Calculated properties

In experiments on OsSi (P213), the band gap is 0.34 eV (cubic FeSi type, 300 K).
Task: estimate the HSE06 result for FeSi-type OsSi.
Answer: calculated direct band gap 1.210 eV

Q: What does HSE06@PBE give for rhombohedral SnLi8O6 [R-3] (biaxially strained by +2% in the (10-10) plane)?
A: The calculated direct band gap is 5.583 eV.

Q: What does HSE06@PBE give for tetragonal ordered Ga0.5Al0.5Sb [P-4m2] ((001)-plane biaxial strain: -3%, cell clamped out of plane)?
A: The calculated direct band gap is 1.267 eV.

Q: What does vdW-DF-cx give for rhombohedral ordered Na0.5Li0.5BiF6 [R-3m]?
A: The calculated direct band gap is 2.502 eV.

Q: What does r2SCAN give for rhombohedral Tl3SbTe3 [R3m]?
A: The calculated direct band gap is 0.472 eV.

When SiO2 (P42/mnm) is measured, the optical gap is 8.75 eV (single crystal, 290 K, optical absorption threshold).
Q: What does GLLB-SC give for hexagonal SiO2 [P6322]?
A: The calculated direct band gap is 9.883 eV.

Task: estimate the HSE06@PBE result for RbAu2Br3 [Cmcm] (on the lattice of CsAu2Br3).
Answer: calculated direct band gap 2.372 eV

Q: What does PBE+D3(BJ) give for trigonal MgSr2BaGe2O8 [P-3m1] ((0001)-plane biaxial strain: -4.5%, cell clamped out of plane)?
A: The calculated direct band gap is 3.914 eV.

Task: estimate the GW (G0W0@PBE) result for marcasite-type FeP2 (biaxially strained by +4.5% in the (001) plane).
Answer: calculated direct band gap 0.837 eV

Task: estimate the HSE06@PBE result for monoclinic B4As3Sb [Cm].
Answer: calculated direct band gap 1.922 eV

Task: estimate the HSE06@PBE result for Na6AsPS4Se4 [P1] (+1% biaxial strain in the (001) plane, other dimensions held).
Answer: calculated direct band gap 2.010 eV

In the lab, unstrained TiO2 (anatase, I41/amd) shows a smallest direct gap of 3.5 eV.
Task: estimate the GW (G0W0@PBE) result for tetragonal TiO2 [P42/nmc] (lattice fixed to that of HfO2).
Answer: calculated direct band gap 3.248 eV

Q: What does PBE0@PBE give for a 2D sheet of GeSb2S4?
A: The calculated direct band gap is 1.427 eV.

Task: estimate the HSE06@PBE result for Na2PtCl6 [Fm-3m].
Answer: calculated direct band gap 2.995 eV

Task: estimate the HSE06@PBE result for Mo4Se5Te3 [P3m1].
Answer: calculated direct band gap 1.373 eV

Task: estimate the PBE result for cubic BiLi5O [F-43m] (8 GPa).
Answer: calculated direct band gap 0.797 eV

Q: What does revPBE give for cubic ordered Hf0.75Ti0.25O2 [P-43m]?
A: The calculated direct band gap is 3.545 eV.

In the lab, unstrained WS2 (3R, R3m) shows a smallest direct gap of 2.06 eV (77 K, A exciton transition energy, exciton binding not added).
Task: estimate the LDA result for 3R-WS2 [R3m] (-1.2% biaxial strain in the (0001) plane).
Answer: calculated direct band gap 2.087 eV

Measurements on NbYO4 (C2/c) at ambient pressure find an optical gap of 4.1 eV (absorbance spectrum).
Task: estimate the LDA result for orthorhombic NbYO4 [Cmmm] (1.5 GPa).
Answer: calculated direct band gap 2.353 eV

Q: What does B3LYP give for cubic InScLa2O6 [Fm-3m]?
A: The calculated direct band gap is 4.718 eV.

Task: estimate the HSE06@PBE result for tetragonal ordered KCl0.5Br0.5 [P4/mmm] (lattice fixed to that of Tl2ClBr).
Answer: calculated direct band gap 5.228 eV

Q: What does GW (G0W0@PBE) give for cubic CsPbBr3 [Pm-3m] (at 2 GPa)?
A: The calculated direct band gap is 2.299 eV.

Q: What does HSEsol give for monoclinic CrMoO5S [Pm]?
A: The calculated direct band gap is 2.218 eV.

Task: estimate the HSE06 result for trigonal Ti2Si3C5 [P3m1] (uniaxial ε_[0001] = +1%, ε⊥ = 0).
Answer: calculated direct band gap 2.061 eV

In the lab, unstrained TiBaO3 (tetragonal, P4mm) shows a smallest direct gap of 3.05 eV (single crystal, 298 K, from k^2 extrapolation, optical absorption edge).
Q: What does LDA give for tetragonal TiBaO3 (biaxially strained by +1.5% in the (001) plane)?
A: The calculated direct band gap is 1.985 eV.

In experiments on AlN (P63mc), the band gap is 6.2 eV (adamantine, 300 K).
Task: estimate the GW (G0W0@PBE) result for wurtzite AlN [P63mc].
Answer: calculated direct band gap 5.651 eV

Task: estimate the HSE06 result for hexagonal WSi2 [P6222] (biaxially strained by -1% in the (11-20) plane).
Answer: calculated direct band gap 1.128 eV

Task: estimate the PBE0@PBE result for NaPdPSe4 [I4/mcm] (-1% biaxial strain in the (100) plane).
Answer: calculated direct band gap 2.789 eV

Task: estimate the PBEsol result for Y2Sc2GaN5 [R3m].
Answer: calculated direct band gap 1.049 eV

Task: estimate the B3LYP result for rhombohedral LaN3O6 [R3m] (biaxially strained by -1.2% in the (0001) plane).
Answer: calculated direct band gap 4.601 eV

Q: What does PBEsol give for orthorhombic Si2GeO6 [C222] ((001)-plane biaxial strain: +1.6%, cell clamped out of plane)?
A: The calculated direct band gap is 4.484 eV.

Task: estimate the PBEsol result for α-Sr3P2O8 [R-3m] (+2% [11-20] uniaxial strain).
Answer: calculated direct band gap 5.705 eV